First-principles data

At the DFT (PBEsol) level, orthorhombic GaAlY (No. 63) shows a volume of 20.3 Å³ per atom.
At the DFT (PBEsol) level, rhombohedral ordered In0.4Ga0.4Al0.2P (No. 160) (-3.6% (0001) biaxial strain) shows a calculated band gap of 0.67 eV.
According to PET-OMAD-S (machine-learned potential), HfTiN2 (P-6m2) has a shear modulus (Hill average) of 149.0 GPa, a Young's modulus (Hill average) of 371.2 GPa, an elastic constant C11 of 466.8 GPa, an elastic constant C12 of 153.8 GPa, an elastic constant C13 of 106.2 GPa and an elastic constant C33 of 520.1 GPa.
At the HSE06@PBE level, monoclinic AgLiNa6S4 (No. 12) (-2% (010) biaxial strain) shows a calculated smallest direct gap of 3.698 eV.
According to DFT (PBE), Y2Al3N5 (R-3m) has a mean electron mass of 0.35 electron masses.
According to HSE06@PBE, orthorhombic GeSi2O6 (No. 21) (+3.6% biaxial strain in (100), no Poisson relaxation) has a calculated band gap of 6.05 eV.
According to DFT (PBE), rhombohedral ordered In0.75Al0.25N (No. 160) (+1.6% (0001) biaxial strain) (remark: doubtful: the gap is so narrow that the bands may be crossed or inverted) has a calculated band gap of 0.02 eV.
At the EAM (force field) level, Fe9CoPd2 (P4/mmm) (+0.75% biaxial strain in the (001) plane) shows an energy relative to the unstrained cell of 0.741 meV/atom and a mean in-plane stress, positive in tension of 1.315 GPa.
According to DFT (LDA), MgCdGe2O4 (P4mm) (remark: doubtful: it includes the strain energy of another functional's geometry) has an energy of formation of -1.38 eV per atom.
According to DFT (PBEsol), rhombohedral ordered In0.5Ga0.5P0.75As0.25 (No. 160) (uniaxial [0001] strain of -3%) has a volume of 23.0 Å³ per atom.
According to DFT (PBEsol), orthorhombic ordered Hf0.25Zr0.25Ti0.5Si (No. 47) has a lattice constant a of 3.743 Å, a lattice constant b of 4.433 Å, a lattice constant c of 7.600 Å, a density of 6.292 g/cm³ and a mean distance to the nearest neighbour of 2.631 Å.
According to DFT (LDA), orthorhombic GaMg2AgSe4 (No. 31) (+1.2% (010) biaxial strain) has a calculated smallest direct gap of 1.307 eV.
At the HSE06@PBE level, rhombohedral AlGaO3 (No. 161) (-3% biaxial strain in (0001), no Poisson relaxation) shows a calculated band gap of 6.01 eV. In experiments on AlGaO3 (alloy, R-3c), the band gap is 6.45 eV (film, XPS energy-loss onset).
According to PET-OMat-S (machine-learned potential), CoCr2O4 (F-43m) has a volume of 10.9 Å³ per atom. When CoCr2O4 (Fd-3m) is measured, the volume is 10.34 Å³/atom (diffraction).
According to PET-OMat-S (machine-learned potential), tetragonal CdKSb (No. 129) (+2% (001) biaxial strain) has a lowest optical phonon at the zone centre (negative if imaginary) of 42.85 cm⁻¹.
According to DFT (PBEsol), Fe4RhCo3 (P4/mmm) (-2.4% biaxial strain in the (001) plane) has a volume of 11.4 Å³ per atom.
According to CHGNet 0.3.0 (machine-learned potential), orthorhombic CoFeB2 (No. 31) (uniaxial [010] strain of -1.5%) has an energy relative to the unstrained cell of 0.785 meV/atom and a uniaxial stress, positive in tension of -1.935 GPa.
At the DFT (PBE) level, WNb2C3 (P-3m1) (at 7.5 GPa) shows a change in volume of -2.204 %.
At the DFT (PBE) level, a sheet of ordered Bi2Se1.5Te1.5 shows an ionization potential of 5.65 eV.
According to MACE-MPA-0 (machine-learned potential), BaSrRhO4 (I4mm) has a lowest optical phonon at the zone centre (negative if imaginary) of 61.40 cm⁻¹.
According to PBE+U, orthorhombic HfMnKF7 (No. 63) has an energy of formation of -3.66 eV per atom.
According to DFT (LDA), La2ScHf (Pmm2) has a density of 7.907 g/cm³, a mean distance to the nearest neighbour of 3.213 Å, a lattice constant a of 3.286 Å, a lattice constant b of 5.490 Å, a lattice constant c of 5.836 Å and a mean distance from the Hf site to its 12 nearest neighbours of 3.319 Å.
According to DFT (PBEsol), FeCoPd (Imm2) has a density of 9.958 g/cm³, a mean distance to the nearest neighbour of 2.514 Å, a lattice constant a of 2.631 Å, a lattice constant b of 3.466 Å, a lattice constant c of 8.089 Å and a mean distance from the Pd site to its 12 nearest neighbours of 2.612 Å.
At the DFT (r2SCAN) level, trigonal ordered Hf1.5Ti0.5AlC (No. 164) (+1.5% biaxial strain in (0001), no Poisson relaxation) shows a density of states within about 0.4 eV of the Fermi level of 0.306 states/eV per atom and a mean in-plane stress, positive in tension of 5.325 GPa.